## TaLaPb2O6 (C2/m)
MACE-MPA-0+D3(BJ) (machine-learned potential) results
minimum optical phonon frequency ω_min at the Γ point (imaginary modes negative): -34.68 1/cm

## MgSc2 (P63/mmc), lattice parameters set to Sc2Al values
DFT-LDA results
density of states within about 0.2 eV of the Fermi energy: 1.428 states/eV per atom

## Ti2ZrHfO8 (I-4), -1.2% biaxial strain parallel to (001)
DFT (PBE) results
computed smallest valence-to-conduction band gap at the same k-point: 3.383 eV

## Au3Ag2Cu2Al2 (P3m1), at 6 GPa
r²SCAN+D3(BJ) results
computed band gap: 0.00 eV

## Ge2SbInTe5 (P3m1)
rVV10 results
computed band gap: 0.16 eV

## Pb4Mg4S7Se (Cm), +1% biaxial strain in the (100) plane, other dimensions held
DFT (PBEsol) results
electron band mass: 0.57 mₑ

## LiRbSe (F-43m)
PBE+D3(BJ) results
remark: doubtful: it includes the strain energy of another functional's geometry
E_f: -0.86 eV atom⁻¹

## BiSb (P21/m), -3% uniaxial strain along [001], other dimensions held
DFT (PBE) results
remark: doubtful
strain energy: 10.19 meV atom⁻¹

## zinc-blende SiGe (F-43m)
PBE+D2 results
remark: doubtful: it includes the strain energy of another functional's geometry
E_f: 0.02 eV atom⁻¹

## AlGaIn2O6 (P-6m2), [11-20] axis strained uniaxially by -3%
MACE-MPA-0 (machine-learned potential) results
strain energy: 5.907 meV atom⁻¹
stress along the uniaxial loading direction (positive for tension): -5.508 GPa

## WMoSSe3 (P3m1)
GFN1-xTB (tight binding) results
cell volume per atom: 18.8 Å³ per atom

## HgCaGeSb2 (P-6m2), -1.6% biaxial strain parallel to (0001)
r2SCAN meta-GGA results
lattice constant a: 4.475 Å
unit-cell edge length c: 18.00 Å
density ρ: 5.924 g/cm3
nearest-neighbor distance averaged over all atoms: 2.875 Å
minimum first-shell coordination distance d_min of Hg: 2.773 Å
longest Hg bond length in the first coordination shell: 2.844 Å

## Fe2KSb2 (I4/mmm)
DFT (PBEsol) results
remark: doubtful
density of states within about 0.2 eV of the Fermi energy: 0.419 states/eV per atom

## ZB indium phosphide, [110] axis strained uniaxially by -1%
DFT (PBE) results
minimum optical phonon frequency ω_min at the Γ point (imaginary modes negative): 290.7 1/cm

## MgZnSe2 (P3m1), -1.6% biaxial strain in the (0001) plane
DFT (PBE) results
strain energy: 4.116 meV atom⁻¹
average in-plane stress (σ_xx + σ_yy)/2 (tensile > 0): -1.580 GPa

## triiron silicide (Pm-3m)
r2SCAN meta-GGA results
cell volume per atom: 11.6 Å³ per atom
experiment: Fe3Si (Fm-3m): volume = 11.24 Å³/atom (diffraction)

## aluminum phosphide (P63/mmc)
GFN1-xTB (tight binding) results
relative energy vs. the sphalerite-type polymorph: 219.4 meV atom⁻¹

## SnGeSb4S8, 2D sheet
DFT (PBEsol) results
remark: doubtful
ionization potential: 6.23 eV

## GaInSSe (P-6m2), uniaxial strain ∥ [1-100]: -3%, transverse dimensions constant
PBE+D3(BJ) results
remark: without LO-TO splitting
highest phonon wavenumber at q = 0 (without LO–TO splitting): 328 1/cm

## Mn2CaTe3 (P-3m1)
HSE06 hybrid DFT results
remark: not the ground state
magnetization M: 1.67 μB per atom

## TiZrCa2O6 (I4/m)
DFT (PBE) results
minimum optical phonon frequency ω_min at the Γ point (imaginary modes negative): -133.7 1/cm

## Sn3Ge5 (Pm)
DFT (PBE) results
density of states within about 0.2 eV of the Fermi energy: 0.117 states/eV per atom

## SnTiBa2O6 (P4/mmm), [100] axis strained uniaxially by +2%
rigid-ion Morse (force field) results
cell volume per atom: 13.6 Å³ per atom

## rock-salt silver fluoride (Fm-3m)
DFT-LDA results
remark: without LO-TO splitting
highest phonon wavenumber at q = 0 (without LO–TO splitting): 214 1/cm
experiment: zone-centre TO phonon = 176 cm⁻¹ (low temperature)

## ScSbSe2Te, 2D sheet, biaxial strain ε_∥ = +2%
RPBE results
remark: doubtful
electron affinity: 5.00 eV

## orthorhombic bismuth nickelate (Pnma), +2% biaxial strain parallel to (001)
CHGNet 0.3.0 (machine-learned potential) results
strain energy: 5.260 meV atom⁻¹
average in-plane stress (σ_xx + σ_yy)/2 (tensile > 0): 3.058 GPa

## body-centered cubic titanium
vdW-DF-cx results
density of states within about 0.2 eV of the Fermi energy: 2.204 states/eV per atom
average Fermi velocity: 3.096 10⁵ m/s

## Sn2ZnO3, 2D sheet
r2SCAN meta-GGA results
E_f: -1.26 eV atom⁻¹

## Pb2Si3C4Ge (P3m1), -0.75% biaxial strain parallel to (0001)
rev-vdW-DF2 results
lattice constant a: 3.173 Å
unit-cell edge length c: 17.10 Å
density ρ: 6.898 g/cm3
nearest-neighbor distance averaged over all atoms: 2.074 Å
minimum first-shell coordination distance d_min of Si: 1.854 Å
longest Si bond length in the first coordination shell: 1.931 Å

## magnesium aluminate (R3m)
DFT (PBE) results
cell volume per atom: 9.7 Å³ per atom
experiment: MgAl2O4 (Fd-3m): volume = 9.42 Å³/atom (diffraction)

## CaTiO3 (P4mm)
PBE+U results
computed smallest valence-to-conduction band gap at the same k-point: 3.470 eV
experiment: CaTiO3 (orthorhombic perovskite, Pnma): smallest direct gap = 3.5 eV (Gamma-Gamma, approximate)

## SrY2Ta2O9 (I4/mmm), at 4 GPa
DFT (PBEsol) results
cell volume per atom: 12.9 Å³ per atom